Formula	Symmetry	Case	Functional	Remark	Result	expt.
Al₂CNNb₄	No. 164	-	PBEsol	-	single-crystal elastic constant C33 301.5 GPa; single-crystal elastic constant C44 144.3 GPa; Poisson's ratio from the Hill-averaged bulk and shear moduli 0.263; speed of sound (longitudinal, polycrystalline) 6.919 km s⁻¹; isotropic aggregate V_S 3.925 km s⁻¹; Debye temperature from elastic constants 538.2 K	-
N₂SiZn	No. 156	at 1.5 GPa	SCAN	-	reciprocal of the direction-averaged inverse hole effective mass 0.736 m0	-
cubic BAs	F-43m	-	PBEsol	-	average volume per atom 13.7 Å³ per atom	volume = 13.63 Å³/atom (diffraction)
alpha-Sr	-	-	WC	-	calculated energy band gap 0.00 eV	band gap = 0 eV (a metal, no gap)
Al	Fm-3m	at 5 GPa	LDA	-	mean density of states in a window of roughly ±0.2 eV centred on E_F 0.377 states/eV per atom; mean Fermi speed 14.87 10⁵ m/s; direction-averaged Drude plasma frequency 12.54 eV; ρ_0λ averaged over transport directions 4.922 10⁻¹⁶ Ω m²	Al (Fm-3m) at ambient pressure: product of resistivity and mean free path = 7.6 10⁻¹⁶ Ω m² (single crystal, by Fuchs' model, residual resistivity against thickness); Al (fcc, Fm-3m) at ambient pressure: plasma energy = 14.75 eV (optical)
HfTiC2	P4/mmm	-	optB88-vdW	doubtful: it includes the strain energy of another functional's geometry	excess enthalpy over a mechanical mixture of Fm3̄m TiC and Fm3̄m HfC 59.48 meV/atom	-
CN₃NbTi₃	No. 99	-	r²SCAN	-	calculated density 6.041 g/cm3; average nearest-neighbor distance ⟨d_NN⟩ 2.109 Å; lattice constant a 3.049 Å; cell parameter along the c axis 8.589 Å; ⟨d⟩ from the Nb site to its 6 NNs 2.168 Å	-
SeTe₃Zn₄	No. 215	-	PET-OMAD-S (machine-learned potential)	-	average volume per atom 26.6 Å³ per atom	-
B2 MgY	Pm-3m	+2.4% uniaxial strain along [110]	r²SCAN	without LO-TO splitting	highest-frequency Γ mode without LO–TO splitting 232 cm-1	-
P₂Sc	No. 191	-	WC	-	mean density of states in a window of roughly ±0.2 eV centred on E_F 0.481 states/eV per atom; mean Fermi speed 8.096 10⁵ m/s	-
rocksalt IRb	-	at 2 GPa	PBEsol	-	effective mass of electrons 0.30 m0	IRb (Fm-3m) at ambient pressure: electron mass = 0.72 m_e (polaron mass, low temperature, cyclotron resonance)
perovskite F₃KMg	-	biaxial ε_∥ = +0.8%, (001) plane	HSE06	-	calculated energy band gap 9.43 eV	-
Sr2PdO3	Immm	-	PBEsol	-	lowest zone-centre optic mode frequency (negative when imaginary) -136.1 cm-1	-
Zn2SeTe	P-4m2	+1% uniaxial strain along [001]	Stillinger-Weber (force field)	-	average volume per atom 25.7 Å³ per atom	-
Ga3P2Sb	I-4m2	-	TASK	-	calculated energy band gap 1.32 eV	Ga3P2Sb (alloy, F-43m): band gap = 1.65 eV (film)
α-Sn	Fd-3m	-2.4% uniaxial strain along [110]	AM05	-	calculated energy band gap 0.00 eV	unstrained Sn (α, Fd-3m): band gap = 0.0 eV (0 K)